DFT results

When face-centered cubic iridium ((111)-plane biaxial strain: -1.6%) is calculated with r2SCAN meta-GGA, the cell parameter a is 3.816 Å, the mass density is 22.98 g/cm3, the mean distance to the closest neighbouring atom is 2.675 Å, the shortest bond length from Ir to its first coordination sphere is 2.675 Å, the longest Ir bond length in the first coordination shell is 2.721 Å and the out-of-plane strain ε⊥ for the (111) orientation is 0.908 %. Measurements on unstrained Ir (Fm-3m) find a = 3.84 Å and a density of 22420 kg/m³ (at STP). When trigonal AlB3P2As2 (space group P3m1) is calculated with DFT (PBEsol), the theoretical electronic band gap is 0.00 eV. We ran r2SCAN meta-GGA on rhombohedral Co2NiGe2 (space group R3m) and found that its DOS near EF (about ±0.2 eV) is 0.489 states/eV per atom. When AlB2-type TaB2 (space group P6/mmm) (-1.2% biaxial strain in the (10-10) plane) is calculated with BEEF-vdW, the atomic volume is 9.1 Å3/atom. As measured, unstrained TaB2 (P6/mmm) has a volume of 8.98 Å³/atom (diffraction).